We ran DFT-PBEsol on Co2ThGe2 in P4/nmm (spins ferromagnetic) and found that its lattice parameter along the a axis is 4.083 Å, its unit-cell parameter c is 9.576 Å, its crystal density is 10.30 g/cm3 and its mean nearest-neighbor separation is 2.512 Å.
When Zr3GeO8 in Immm (-1% uniaxial strain along [010]) is calculated with DFT-PBE, the lattice parameter along the a axis is 6.406 Å, the b is 6.720 Å, the unit-cell parameter c is 6.785 Å, the crystal density is 5.393 g/cm3, the mean nearest-neighbor separation is 1.999 Å and the d_min(Zr–first shell) is 2.055 Å.
We ran DFT-PBEsol on CoIrGe2 in P2_1 and found that its lattice parameter along the a axis is 4.735 Å, its b is 4.736 Å, its unit-cell parameter c is 4.787 Å, its crystal density is 12.26 g/cm3, its mean nearest-neighbor separation is 2.381 Å and its interaxial angle β in the conventional cell is 90.38 deg.
We ran rev-vdW-DF2 on WTaTe4 in P-6m2 and found that its lattice parameter along the a axis is 3.604 Å, its unit-cell parameter c is 13.96 Å, its crystal density is 9.250 g/cm3 and its mean nearest-neighbor separation is 2.770 Å.
We ran PBE+U on ferrous selenate (FeSeO4) in Cmcm and found that its lattice parameter along the a axis is 5.594 Å, its b is 8.440 Å and its unit-cell parameter c is 6.764 Å.
We ran PBE+D3(BJ) on Mo4S4SeTe3 in Cm (+0.8% biaxial strain in the (100) plane) and found that its lattice parameter along the a axis is 26.37 Å, its b is 3.315 Å, its unit-cell parameter c is 5.725 Å, its crystal density is 6.615 g/cm3, its mean nearest-neighbor separation is 2.496 Å and its d_min(Te–first shell) is 2.690 Å.
We ran DFT-PBEsol on Ti2TaZrSi4 in Pmmm (at 2 GPa) and found that its lattice parameter along the a axis is 3.627 Å, its b is 4.406 Å, its unit-cell parameter c is 7.563 Å, its crystal density is 6.598 g/cm3, its mean nearest-neighbor separation is 2.603 Å and its d_min(Si–first shell) is 2.587 Å.
When MoCrS4 in P-6m2 is calculated with rVV10, the lattice parameter along the a axis is 3.154 Å, the unit-cell parameter c is 12.29 Å, the crystal density is 4.332 g/cm3 and the mean nearest-neighbor separation is 2.378 Å.
We ran PBE+D3(BJ) on VAsCl in P3m1 (+2% biaxial strain in the (0001) plane) and found that its lattice parameter along the a axis is 3.245 Å, its unit-cell parameter c is 17.59 Å, its crystal density is 5.010 g/cm3, its mean nearest-neighbor separation is 2.433 Å, its d_min(V–first shell) is 2.401 Å and its longest V–neighbour distance in the first coordination sphere is 2.508 Å.
When Bi3AlMn2 in P-6m2 (at 9 GPa) is calculated with DFT-PBEsol, the lattice parameter along the a axis is 4.330 Å, the unit-cell parameter c is 7.651 Å, the crystal density is 10.21 g/cm3, the mean nearest-neighbor separation is 2.625 Å and the d_avg (Bi site to first-shell neighbours) is 2.968 Å.
When GaAl2In3P3As3 in Cm (-1% uniaxial strain along [001]) is calculated with DFT-PBEsol, the lattice parameter along the a axis is 7.071 Å, the b is 12.30 Å, the unit-cell parameter c is 6.994 Å, the crystal density is 4.537 g/cm3, the mean nearest-neighbor separation is 2.423 Å and the d_min(In–first shell) is 2.519 Å.
When magnesium ditantalate (MgTa2O6) in P4_2/mnm is calculated with DFT-PBEsol, the lattice parameter along the a axis is 4.733 Å, the unit-cell parameter c is 9.187 Å, the crystal density is 7.780 g/cm3 and the mean nearest-neighbor separation is 1.992 Å. As measured, it has a = 4.719, c = 9.2 Å (tri-rutile, powder, diffraction).
When Mg14SiBi in Amm2 is calculated with DFT-PBE, the lattice parameter along the a axis is 10.22 Å, the b is 6.487 Å, the unit-cell parameter c is 10.97 Å, the crystal density is 2.636 g/cm3, the mean nearest-neighbor separation is 3.100 Å and the d_min(Mg–first shell) is 3.023 Å.
We ran PBE+U on SrCrSiO5 in C2/c and found that its lattice parameter along the a axis is 6.728 Å, its b is 8.953 Å, its unit-cell parameter c is 7.068 Å and its interaxial angle β in the conventional cell is 113.9 deg.
When SnZnCu2S3Se in P1 is calculated with DFT (r2SCAN), the lattice parameter along the a axis is 5.479 Å, the b is 5.486 Å, the unit-cell parameter c is 6.708 Å, the crystal density is 4.902 g/cm3, the mean nearest-neighbor separation is 2.335 Å and the d_min(Zn–first shell) is 2.340 Å.
We ran DFT-PBEsol on MnTe in P63/mmc (-1% biaxial strain in the (0001) plane) and found that its lattice parameter along the a axis is 3.931 Å, its crystal density is 7.262 g/cm3, its mean nearest-neighbor separation is 2.754 Å, its d_min(Mn–first shell) is 2.754 Å and its strain along the (0001) plane normal is 0.769 %. In experiments on unstrained MnTe (NiAs type, P63/mmc), a = 4.132, c = 6.712 Å. In experiments on unstrained MnTe (hexagonal, P63/mmc), the density is 6 g/cm³ (298 K).
When ordered Hg0.5Zn0.5Te in R3m (+2% biaxial strain in the (0001) plane) is calculated with DFT-PBEsol, the lattice parameter along the a axis is 4.536 Å, the unit-cell parameter c is 21.54 Å, the crystal density is 6.766 g/cm3, the mean nearest-neighbor separation is 2.696 Å, the d_min(Hg–first shell) is 2.805 Å and the longest Hg–neighbour distance in the first coordination sphere is 2.809 Å.
We ran PBE+U on GaCrSr3O6 in R-3c and found that its lattice parameter along the a axis is 9.741 Å and its unit-cell parameter c is 10.92 Å.
We ran DFT (r2SCAN) on NbTi2N3 in Immm (+1.5% biaxial strain in the (001) plane) and found that its lattice parameter along the a axis is 3.074 Å, its b is 4.368 Å, its unit-cell parameter c is 9.060 Å, its crystal density is 6.297 g/cm3, its mean nearest-neighbor separation is 2.133 Å and its d_min(Nb–first shell) is 2.184 Å.
When InCaNH2 in P-6m2 is calculated with rev-vdW-DF2, the lattice parameter along the a axis is 3.538 Å, the crystal density is 2.794 g/cm3, the mean nearest-neighbor separation is 2.200 Å, the d_min(Ca–first shell) is 2.341 Å and the longest Ca–neighbour distance in the first coordination sphere is 2.341 Å.
When bismuth monotelluride (BiTe) in Fm-3m is calculated with DFT-PBE, the lattice parameter along the a axis is 6.505 Å, the crystal density is 8.122 g/cm3, the mean nearest-neighbor separation is 3.253 Å, the d_min(Bi–first shell) is 3.253 Å and the longest Bi–neighbour distance in the first coordination sphere is 3.253 Å. Measurements on it find a = 6.47 Å (halite, 298 K). Measurements on BiTe (tsumoite, P-3m1) find a density of 8.16 g/cm³ (natural mineral, directly measured).
We ran DFT-PBE on CuBaB2O5 in C2 (+1.5% biaxial strain in the (001) plane) and found that its lattice parameter along the a axis is 6.591 Å, its b is 9.392 Å, its unit-cell parameter c is 4.044 Å, its crystal density is 4.040 g/cm3, its mean nearest-neighbor separation is 1.590 Å and its d_min(Cu–first shell) is 1.956 Å. Experiment gives CuBaB2O5 (C2) a = 6.485, b = 9.165, c = 3.971 Å (on the paper's own axes).
We ran DFT-PBE on nickel trialuminide (NiAl3) in R-3m (+1.5% uniaxial strain along [0001]) and found that its lattice parameter along the a axis is 2.847 Å, its unit-cell parameter c is 25.01 Å, its crystal density is 3.962 g/cm3, its mean nearest-neighbor separation is 2.569 Å, its d_min(Al–first shell) is 2.479 Å and its longest Al–neighbour distance in the first coordination sphere is 2.847 Å. Experiment gives unstrained NiAl3 (ε, Pnma) a density of 3.95 g/cm³.
We ran DFT-PBEsol on NiPtW in Imm2 and found that its lattice parameter along the a axis is 2.714 Å, its b is 3.761 Å, its unit-cell parameter c is 7.988 Å, its crystal density is 17.82 g/cm3, its mean nearest-neighbor separation is 2.625 Å and its d_min(Pt–first shell) is 2.617 Å.